Simulation summary

Crystal & Space group & Case & Functional & Remark & Result & experiment \\
\hline
La1 Pd2 Sb2 Zr1 & - & film, in (11-20) orientation,, thickness t ≈ 9 Å (ordered-cell indices), Ce substitution at the outermost La sites & DFT-PBEsol & - & mean distance to the nearest neighbour 2.748 Å; height between the outermost atoms 7.295 Å; distance from a replaced site to the nearest atom of the rest of the film 3.086 Å & - \\
Be1 Ge1 Li1 Na1 Se4 & I-4 & - & DFT-PBEsol & doubtful: the cell and its end members may not have kept one structure & energy of mixing from Na2BeGeSe4 and Li2BeGeSe4 in the I-4 structure 9.343 meV/atom & - \\
Ba1 In2 Te4 & P4/nbm & (100) surface, 12.7 Å thick & DFT-PBEsol & - & ionization energy 5.4 eV & - \\
Ag3 Au1 Ca2 Ge2 S8 & P2 & - & DFT-r2SCAN & doubtful: the cell and its end members may not have kept one structure & energy of mixing from CaAg2GeS4 and CaAu2GeS4 in the I222 structure 5.462 meV/atom & - \\
Ga8 Pt6 Si1 & R-3 & (0001) surface, 10.5 Å thick & HSE12s & - & computed band gap 0.0 eV & - \\
Mg1 Mo2 O8 Zn1 & P2 & Mo-site Ta (Ta_Mo) (site 1 of 2), 1 in every 4 substituted & DFT-r2SCAN & - & lattice constant a 4.673 Å; lattice constant b 5.711 Å; lattice constant c 4.943 Å; mean distance from the doped site to its 4 nearest neighbours 1.921 Å; change in volume per atom 0.841 % & - \\
Co3Pt & I4/mmm & neutral Co vacancy (site 3 of 3), 32-atom cell, Co-rich & MACE-MPA-0 (machine-learned potential) & - & formation energy 1.5 eV & - \\
CoCuAl4 & P3m1 & neutral Co vacancy, 24-atom cell & HSE12 & - & density of states within about 0.4 eV of the Fermi level 0.258 states/eV per atom; spin polarisation near the Fermi level -0.70 %; net spin moment of the cell 3.123 μB; largest spin moment on one atom 1.244 μB & - \\
Cl4 W1 & C2/m & Cl-site Br (Br_Cl) (site 1 of 3), 1 in every 24 substituted & PBE0-1/3 & doubtful & computed widest gap near the Fermi level 2.361 eV & - \\
Bi2 U1 & P4/nmm & (001) surface, 8.8 Å thick & rVV10 & not the ground state & density of states within about 0.2 eV of the Fermi level 1.688 states/eV per atom; spin polarisation near the Fermi level 57.36 %; largest spin moment on one atom 2.173 μB & - \\
Mg3 S8 Zn5 & P3m1 & S-site As (As_S) (site 5 of 8), 1 in every 24 substituted & DFT-r2SCAN & - & net spin moment of the cell 1 μB; largest spin moment on one atom 0.424 μB & - \\
In3Al5PAs7 & Pm & neutral In vacancy (site 2 of 3), 32-atom cell & DFT-r2SCAN & doubtful: the moment doesn't fit the electron count, so bands are partly filled on this k-mesh & net spin moment of the cell 0.890 μB; largest spin moment on one atom 0.284 μB & - \\
S3 Zr1 & P21/m & - & r²SCAN+D3(BJ) & - & hole mass (harmonic mean over directions) 0.709 m_e; shear modulus (Hill average) 26.70 GPa; Young's modulus (Hill average) 66.54 GPa; Poisson's ratio (Hill average) 0.246 & hole mass 0.49 m_e (along a, nano-ARPES) \\
PbFCl-type GdOCl & - & (100) surface, 5.8 Å thick & PBEsol+SOC & - & ionization energy 5.5 eV & - \\
Cd3 Mg2 S8 Zn3 & Pm & neutral missing Cd atom (v_Cd) (site 2 of 3), 32-atom supercell, referenced to the pure elements & DFT (LDA) & doubtful: it includes the strain energy of another functional's geometry & formation energy 4.2 eV & - \\
Cd1 Cl1 O2 Sb1 & P21/m & - & DFT-HSE06 & - & volume 18 Å³ per atom & - \\
Mg2ScZrAu2Ag2 & P-4m2 & Ta substituting for Zr, 1 in 4 & DFT-r2SCAN & - & density of states within about 0.4 eV of the Fermi level 0.494 states/eV per atom & - \\
Cd2 Mg1 Te3 & Cc & Cd-site Pb (Pb_Cd) (site 2 of 2), 1 in every 12 substituted & DFT-r2SCAN & - & lattice constant a 8.039 Å; lattice constant b 13.90 Å; lattice constant c 8.053 Å; mean distance from the doped site to its 4 nearest neighbours 3.107 Å; change in volume per atom 1.804 % & - \\
Si2 Y3 & P4/mbm & Y-site Gd (Gd_Y) (4-fold site), 1 in every 18 substituted & PET-OMat-S (machine-learned potential) & - & substitution energy 0.2 eV & - \\
Fe3 Mn1 Ni1 Pd1 & Pm & Pd-site Au (Au_Pd), 1 in every 6 substituted & DFT (LDA) & - & density of states within about 0.4 eV of the Fermi level 1.198 states/eV per atom; spin polarisation near the Fermi level -33.23 % & - \\
Ag1 Se3 Sn2 & Immm & (010) surface, 8.6 Å thick & DFT-r2SCAN & - & mean distance to the nearest neighbour 2.781 Å; distance between the film's outermost nuclei 5.718 Å; shortest distance between two atoms 2.597 Å & - \\
Ca2 Cu4 Ga1 Si3 & P-4m2 & neutral missing Ca atom (v_Ca), 30-atom supercell & DFT-PBEsol & - & density of states within about 0.4 eV of the Fermi level 0.424 states/eV per atom & - \\
Fr2 Sb3 & Fmmm & - & MN12-SX & - & computed band gap 0.5 eV & - \\
Ag2 Cd1 O4 & C2/c & - & SCAN+rVV10 & - & computed widest gap near the Fermi level 1.189 eV; computed gap between filled and empty levels 1.189 eV & - \\
Ga1 Yb1 & Pm-3m & - & PET-OMat-S (machine-learned potential) & - & bulk modulus 64 GPa & - \\
Cl5 Cs2 Tl3 & C2/m & (010) surface, 4.6 Å thick & DFT-HSE06 & - & mean distance to the nearest neighbour 3.020 Å; distance between the film's outermost nuclei 2.409 Å; shortest distance between two atoms 2.931 Å & - \\
Au3 Mg2 Ti1 & P4/mmm & (101) surface, 12.0 Å thick & DFT-HSE06 & - & density of states within about 0.2 eV of the Fermi level 0.397 states/eV per atom; spin polarisation near the Fermi level 5.44 %; largest spin moment on one atom 1.260 μB & - \\
Al3 Ni1 Ru2 & P4/mmm & (110) surface, 8.4 Å thick & DFT-PBEsol & - & work function 4.9 eV & - \\
Ba2FeBiO6 & I4/mmm & neutral H interstitial, 30-atom cell & DFT-HSE06 & not the ground state & net spin moment of the cell 12.41 μB; largest spin moment on one atom 3.744 μB & - \\
O2 Sn1 & Pnma & - & MACE-MPA-0 (machine-learned potential) & - & formation energy -1.7 eV per atom & O2 Sn1 (P42/mnm): formation enthalpy -138.1 kcal/mol (291 K) \\
CdSn3Zn2O6 & Pm & Cl substituting for O (site 3 of 6), 1 in 12 & rVV10 & - & computed widest gap near the Fermi level 0.494 eV; computed gap between filled and empty levels 0.000 eV & - \\
Se8 Sn2 Ta1 Ti1 & C2/m & neutral missing Se atom (v_Se) (site 1 of 4), 24-atom supercell, referenced to the pure elements & SCAN+rVV10 & doubtful: it includes the strain energy of another functional's geometry & formation energy 1.4 eV & - \\